[DFT (r2SCAN)] AgCu4Hf in F-43m, #216: energy of formation = -0.15 eV per atom
[DFT (r2SCAN)] Ag3GePd6 in P2_1/m, #11, (31-1) facet: work function = 4.80 eV
[DFT (r2SCAN)] LiNi6Si4 in P-6m2, #187: bulk modulus = 172 GPa
[DFT (r2SCAN)] B5Be2O11Y in Pna2_1, #33: energy of formation = -2.89 eV per atom
[Boltzmann equation in the hybrid HSE06+D3] InSnTe in R-3m, temperature: 300: mean lattice thermal conductivity at 300 K by the Boltzmann equation in HSE06 = 4.81 W/(m K), lattice thermal conductivity in its worst direction at 300 K by the Boltzmann equation in HSE06 = 1.74 W/(m K), ratio of the best direction's lattice thermal conductivity to the worst's at 300 K by the Boltzmann equation in HSE06 = 3.64, mean width of the phonons, as a share of their frequency, at 300 K by the Boltzmann equation in HSE06 = 1.16 %, share of the lattice thermal conductivity that is tunnelling between modes at 300 K by the Boltzmann equation in HSE06 = 0.77 %
[hybrid DFT (HSE06)] MgHg2Cd2Te5 in I-4m2: calculated least direct gap = 0.99 eV
[DFT (r2SCAN)] Li4O16Sn3V5 in P1, #1, (111) facet: surface energy = 0.64 J/m²
[DFT (PBEsol)] CdAlAsSe in R3m, temperature: 300: lattice thermal conductivity along c at 300 K by the Boltzmann equation in PBEsol = 8.07 W/(m K)
[anisotropic Eliashberg theory in r2SCAN] As5Sc6Se in C2/m, #12: superconducting temperature by anisotropic Eliashberg theory in r2SCAN = 0.0 K
[HSE06+D3] F4Te in P2_12_12_1, #19: energy of formation = -2.13 eV per atom [experiment: formation enthalpy = -1032.2 kJ/mol (298 K)]
[Boltzmann equation in r2SCAN+U] BaGd2NiO5 in Immm: share of the lattice thermal conductivity that is tunnelling between modes at 300 K by the Boltzmann equation in r2SCAN+U = 14.02 %, mean width of the phonons, as a share of their frequency, in r2SCAN+U at 300 K = 5.2 %
[r2SCAN, harmonic] perovskite BiO3Sr: top of the phonon spectrum by r2SCAN = 565 cm⁻¹, lowest phonon among the waves that double the cell (negative if imaginary) by r2SCAN = 32 cm⁻¹, ratio of the lowest phonon gap's upper edge to its lower (1 if there is no gap) by r2SCAN = 1.03, harmonic heat capacity per volume at 298 K by r2SCAN = 2.322 MJ/(m³·K)
[DFT (r2SCAN)] kesterite Ag2GeS4Zn in I-4, #82, (112) facet: surface energy = 0.53 J/m²
[r2SCAN+U+rVV10] O8Si2V3 in Cmce, #64 (remark: without scattering by spins): mean lattice thermal conductivity with one isotope of each element at 300 K by the Boltzmann equation in r2SCAN+U = 13.34 W/(m K)
[DFT (r2SCAN)] CaIr2Si2 in I4/mmm, #139, (001) facet: work function = 2.12 eV
[hybrid DFT (HSE06)] Ag2GaInSe4 in I-4, #82: calculated least direct gap = 1.18 eV, calculated band gap with spin-orbit coupling = 1.11 eV, density = 5.58 g/cm³, energy above competing phases = 1 meV/atom [experiment: AgGa0.5In0.5Se2 (alloy, I-42d): band gap = 1.4 eV (optical transmission edge)]